Compound & Space group & System & Functional & Remark & Result & experiment \\
\hline
LiIrSi$_{2}$O$_{6}$ & R3 & - & AM05 & doubtful & hole conductivity effective mass (directional harmonic mean) 3.015 m_0 & - \\
Nb$_{2}$VCr & P4/mmm & same cell size and shape as Nb$_{2}$VMo & GGA-PBEsol & - & N(E) within ~0.2 eV of E$_{F}$ 1.499 states/eV per atom; avg. Fermi velocity v$_{F}$ 3.779 10⁵ m/s & - \\
AuGeSb & F$\bar{4}$3m & - & optB88-vdW & - & N(E) within ~0.2 eV of E$_{F}$ 0.302 states/eV per atom; avg. Fermi velocity v$_{F}$ 7.476 10⁵ m/s; G$_{Hill}$ 11.02 GPa; modulus of elasticity (Hill average) 31.37 GPa; elastic stiffness coefficient c$_{11}$ 94.43 GPa; elastic stiffness coefficient c$_{12}$ 55.83 GPa & - \\
Ba$_{4}$ZrTaRu$_{2}$O$_{12}$ & R$\bar{3}$m & biaxially strained by +1% in the (0001) plane, cell otherwise fixed & r2SCAN+D3(BJ) & - & net spin moment 0.15 Bohr magnetons per atom & - \\
CoAg$_{2}$ & I4/mmm & - & GGA-PBEsol & - & V/N 14.7 A^3/atom & - \\
V4ZnC2As & P-6m2 & - & GGA-PBEsol & - & compression modulus 189 GPa & - \\
CuGa$_{4}$AlTe$_{8}$ & P$\bar{4}$2m & - & rVV10 & doubtful: it includes the strain energy of another functional's geometry & formation energy from the elements -0.28 eV/atom & - \\
LuOBr & Pmmn & same cell size and shape as ScOBr & HSE06+D3(BJ) & - & effective mass of electrons 0.78 m_0 & - \\
Mn5Si3 & P63/mcm & -0.5% biaxial strain in the (0001) plane & r²SCAN & - & unit-cell edge length a 6.644 Å; c-axis lattice parameter 4.543 Å; density ρ 6.864 g/cc; mean nearest-neighbour (NN) spacing 2.280 Å; distance from manganese to the closest atom in its first coordination shell 2.271 Å; longest Mn–X distance (X = first-shell neighbor) 2.826 Å & unstrained Mn5Si3 (P63/mcm): density = 5.985 g/cm³ (X-ray); unstrained Mn5Si3 (hexagonal, P63/mcm): a = 6.912, c = 4.81 Å \\
FeCuO$_{3}$ & R$\bar{3}$ & - & PET-OMat-S (machine-learned potential) & - & elastic stiffness coefficient c$_{44}$ 79.47 GPa; Poisson's ratio (Hill) 0.312; polycrystalline longitudinal sound velocity 7.095 km/s; polycrystalline transverse sound velocity 3.708 km/s; elastic Debye temperature θ$_{D}$ 569.9 K & - \\
HfPd$_{2}$Cu & P4/mmm & - & BEEF-vdW & - & formation energy from the elements -0.55 eV/atom & - \\
Ca$_{2}$IrBiO$_{6}$ & R$\bar{3}$ & - & r²SCAN & without LO-TO splitting & maximum zone-center phonon frequency (no LO-TO splitting) 585 cm^-1 & - \\
KLuTe$_{4}$ & P4/nbm & - & r²SCAN & - & compression modulus 30 GPa & - \\
ZrW$_{4}$Se$_{10}$ & P$\bar{3}$m1 & - & HSE & - & N(E) within ~0.4 eV of E$_{F}$ 0.312 states/eV per atom & - \\
ordered SnPbS$_{0.5}$Se$_{1.5}$ & P3m1 & at 4.5 GPa & evGW0@r2SCAN & - & computed lowest direct bandgap 0.596 eV & - \\
GaAl3P3Sb & R3m & - & HISS+SOC & without LO-TO splitting & maximum zone-center phonon frequency (no LO-TO splitting) 429 cm^-1 & - \\
Ta4Ir5Sb5 & I-4 & - & r²SCAN & - & formation energy from the elements -0.60 eV/atom & - \\
ZrW2SeS5 & Cm & on the lattice of ZrHf2SeS5 & rev-vdW-DF2 & - & N(E) within ~0.2 eV of E$_{F}$ 0.749 states/eV per atom & - \\
ordered GaAs$_{0.4}$Sb$_{0.6}$ & R3m & biaxially strained by +0.75% in the (0001) plane & vdW-DF & - & N(E) within ~0.2 eV of E$_{F}$ 0.056 states/eV per atom; elastic strain energy 0.996 meV per atom; mean in-plane stress σ$_{∥}$ (positive = tensile) 0.714 GPa & - \\
Ca$_{4}$Zn$_{2}$N$_{2}$BiSb & P4/mmm & P4/mmm-type order, 0% pairs of dissimilar atoms & r²SCAN & - & density ρ 5.271 g/cc; mean nearest-neighbour (NN) spacing 2.461 Å & - \\
Cr$_{4}$Al$_{2}$SiC & P$\bar{6}$m2 & at 6 GPa & r²SCAN & - & N(E) within ~0.4 eV of E$_{F}$ 0.618 states/eV per atom; degree of spin polarisation around E$_{F}$ -8.75 %; max. atomic spin moment m$_{s}$ 2.293 μB & - \\
MoF$_{6}$ & Im$\bar{3}$m & at 6 GPa & DD-r2SCANH & - & computed band gap E$_{g}$ 9.04 eV & - \\
RuB & P-6m2 & - & PBEsol+DMFT & - & highest long-lived on-site d-electron moment in the paramagnetic (PM) phase 0.081 μB; largest unscreened (instantaneous) d-shell local moment 1.508 μB; quasi-particle mass in units of the bare band mass 1.133 & - \\
Sr$_{2}$CuWO$_{6}$ & C2/m & - & GGA-PBEsol & - & V/N 12.4 A^3/atom & Sr2CuWO6 (I4/m): volume = 12.32 Å³/atom (diffraction) \\